formula	space group	system	theory	remark	result	measured
rhombohedral platinum selenide Pt$_2$Se$_3$	R$\bar{3}$m, No. 166	-1% biaxial strain in the (0001) plane	r2SCAN+D3(BJ)	-	unit cell dimension a 3.701 Å; lattice parameter c 50.67 Å; ρ$_{calc}$ 10.39 g/cm3; mean nearest-neighbour distance 2.475 Å; minimum first-shell coordination distance d$_{min}$ of Se 2.429 Å; maximum distance from Se to its first-shell neighbors 2.510 Å	-
hexagonal intermetallic CeV$_2$	P6/mmm, No. 191	-	DFT (r2SCAN)	without LO-TO splitting	highest-frequency Γ mode without LO–TO splitting 204 1/cm	-
hexagonal Sn$_2$N$_2$Se	P6$_3$/mmc, No. 194	-	SevenNet-l3i5 (machine-learned potential)	doubtful: the cell is unstable against strain in DFT	elastic stiffness coefficient c$_{11}$ 108.2 GPa; elastic stiffness coefficient c$_{12}$ 176.4 GPa; elastic stiffness coefficient c$_{13}$ 83.28 GPa; elastic stiffness coefficient c$_{33}$ 168.0 GPa; elastic stiffness coefficient c$_{44}$ -8.82 GPa	-
triclinic C$_{16}$H$_4$F$_6$P$_2$O$_2$	P$\bar{1}$, No. 2	-	DFT (PBEsol)	-	electron band mass 3.27 m_0	-
trigonal iron silicide Fe$_5$Si	P$\bar{3}$m1, No. 164	-1% biaxial strain in the (0001) plane	PBEsol+SOC	-	DOS near E$_F$ (about ±0.2 eV) 0.823 states/eV per atom; max. atomic spin moment m$_s$ 2.304 μB; maximum absolute site-resolved orbital moment m$_{orb}$ 0.043 μB	-
tetragonal titanium oxide Ti$_4$O$_5$	I4/m, No. 87	-1% biaxial strain in the (001) plane	hybrid DFT (HSE06)	-	mean atomic volume 9.7 Å3/atom	-
monoclinic Sr$_2$Mg$_2$ZnIn$_3$Si$_4$	Cm, No. 8	-	DFT (r2SCAN)	-	mean distance between the indium site and the 7 closest atoms 2.882 Å	-
rhombohedral NbS$_2$H	R3m, No. 160	-	DFT-LDA	-	hole effective mass (harmonic mean over directions) 1.018 m_0; G$_{VRH}$ 43.49 GPa; polycrystalline Young's modulus (Hill) 106.4 GPa; elastic stiffness coefficient c$_{11}$ 252.4 GPa; elastic stiffness coefficient c$_{12}$ 78.82 GPa	-
hexagonal calcium mercury germanide CaHgGe	P6$_3$mc, No. 186	-	vdW-DF-C09	doubtful: it includes the strain energy of another functional's geometry	structural energy difference relative to the P63/mmc form -54.19 meV per atom	-
tetragonal intermetallic CrNi$_6$Pb	P4/mmm, No. 123	-	MS0	-	DOS near E$_F$ (about ±0.2 eV) 0.722 states/eV per atom; spin polarisation of the electronic states near the Fermi level 7.53 %; max. atomic spin moment m$_s$ 2.461 μB	-
scheelite-type BaMoO$_4$	-	-3% biaxial strain in the (001) plane	PET-OMat-S (machine-learned potential)	-	strain-induced change in total energy 9.952 meV per atom; average in-plane stress (tensile positive) -3.180 GPa	-
monoclinic K$_2$SnSeTe	P2$_1$/m, No. 11	+2.25% uniaxial strain along [010]	r2SCANh	-	calculated band gap 1.41 eV	-
rhombohedral intermetallic Nb$_2$RuCo$_3$	R$\bar{3}$m, No. 166	-1.5% biaxial strain in the (0001) plane	SCAN	-	DOS near E$_F$ (about ±0.2 eV) 1.393 states/eV per atom	-
CuAl$_2$O$_4$ spinel	-	+1% uniaxial strain along [111], other dimensions held	DFT (PBEsol)	-	mean nearest-neighbour distance 1.923 Å; minimum first-shell coordination distance d$_{min}$ of O 1.913 Å; maximum distance from O to its first-shell neighbors 1.962 Å	-
tetragonal Na$_2$O$_8$IBr	I$\bar{4}$m2, No. 119	-	DFT-LDA	-	mean atomic volume 14.4 Å3/atom	-
monoclinic La$_8$Sb$_3$As$_2$S$_3$	C2/m, No. 12	-0.5% uniaxial strain along [001]	DFT (PBEsol)	-	DOS near E$_F$ (about ±0.4 eV) 0.381 states/eV per atom; strain-induced change in total energy 0.182 meV per atom; σ$_{uniaxial}$ (tensile > 0) -0.389 GPa	-
CsCl-type CoSi	Pm-3m	+1.6% uniaxial strain along [001], other dimensions held	DFT (r2SCAN)	-	mean nearest-neighbour distance 2.405 Å; minimum first-shell coordination distance d$_{min}$ of Co 2.405 Å; maximum distance from Co to its first-shell neighbors 2.405 Å	-
C14 ZrMn$_2$	P6$_3$/mmc, No. 194	spins ferromagnetic	rev-vdW-DF2	-	DOS near E$_F$ (about ±0.4 eV) 1.321 states/eV per atom; spin polarisation of the electronic states near the Fermi level 11.46 %; max. atomic spin moment m$_s$ 0.907 μB	-
orthorhombic C$_4$H$_9$NS$_3$	P2$_1$2$_1$2$_1$, No. 19	-	MACE-MPA-0+D3(BJ) (machine-learned potential)	doubtful: it relaxed to a cell whose proportions differ from the given one's by over 8%	mean atomic volume 11.7 Å3/atom	-
orthorhombic intermetallic Ba$_8$Cu$_3$Au$_3$Zn$_2$	Fmm2, No. 42	Fmm2 order with 25% unlike pairs	hybrid DFT (HSE06)	-	calculated band gap 0.00 eV	-
orthorhombic intermetallic Cr$_2$Co$_3$Ir$_3$	Fmmm, No. 69	-	PBEsol+DMFT	-	largest paramagnetic-state d-shell local moment at long times 0.850 μB; instantaneous d-shell moment (maximum over sites) 2.202 μB; ratio of the quasiparticle effective mass to the band mass 1.657	-
trigonal HgZn$_3$Se$_3$Te	P3m1, No. 156	-	PET-OMat-S (machine-learned potential)	-	lowest optical-branch frequency at the BZ center (negative for an imaginary mode) 22.85 1/cm	-
B1 AlN	-	-3% uniaxial strain along [110]	HSE06+BSE	-	index of refraction at 589 nm (excitons included) 2.348	unstrained AlN (wurtzite, P63mc): refractive index 2.25 (at 400 nm)
monoclinic intermetallic Cu$_4$PtNi	Pm, No. 6	-	DFT (r2SCAN)	-	ρ$_{calc}$ 11.68 g/cm3; mean nearest-neighbour distance 2.516 Å; unit cell dimension a 5.135 Å; cell parameter along the b axis 4.218 Å; lattice parameter c 6.778 Å; conventional unit cell angle β 100.3 °	-
trigonal intermetallic Sr$_3$Mg$_2$Ag$_2$Bi$_4$	P$\bar{3}$m1, No. 164	+1.2% biaxial strain in the (0001) plane	vdW-DF2	-	mean atomic volume 34.8 Å3/atom	-
tetragonal intermetallic Ni$_6$CuAgGa$_4$	I4/mmm, No. 139	+3% biaxial strain in the (100) plane, other dimensions held	DFT (PBEsol)	-	DOS near E$_F$ (about ±0.4 eV) 0.538 states/eV per atom; strain-induced change in total energy 24.21 meV per atom; average in-plane stress (tensile positive) 9.882 GPa	-
FeAlSi2	Cmcm	+4.5% uniaxial strain along [001], other dimensions held	vdW-DF3-opt2	-	calculated band gap 0.00 eV	-
B11 TiAg	P4/nmm	-	DFT (PBEsol)	-	mean atomic volume 16.6 Å3/atom	TiAg (P4/mmm): volume 17.17 Å³/atom (diffraction)
V6NiBi2	P-62m	-	PET-OMat-S (machine-learned potential)	-	lowest optical-branch frequency at the BZ center (negative for an imaginary mode) 61.64 1/cm	-
trigonal Mg$_3$Pb$_3$Se$_5$Te	P3m1, No. 156	on the lattice of Mg3Cd3Se5Te	PBEsol0	-	calculated direct gap E$_g$,dir 2.220 eV	-
orthorhombic intermetallic Nb$_2$CoAl$_3$	Cmmm, No. 65	-	DFT-LDA	-	DOS near E$_F$ (about ±0.2 eV) 0.726 states/eV per atom; max. atomic spin moment m$_s$ 0.000 μB; spin polarisation of the electronic states near the Fermi level -9.33 %	-
tetragonal intermetallic Pd$_3$NiAu$_2$	P4/mmm, No. 123	-	DFT-LDA	-	magnetic moment per atom 0.21 Bohr magnetons per atom	-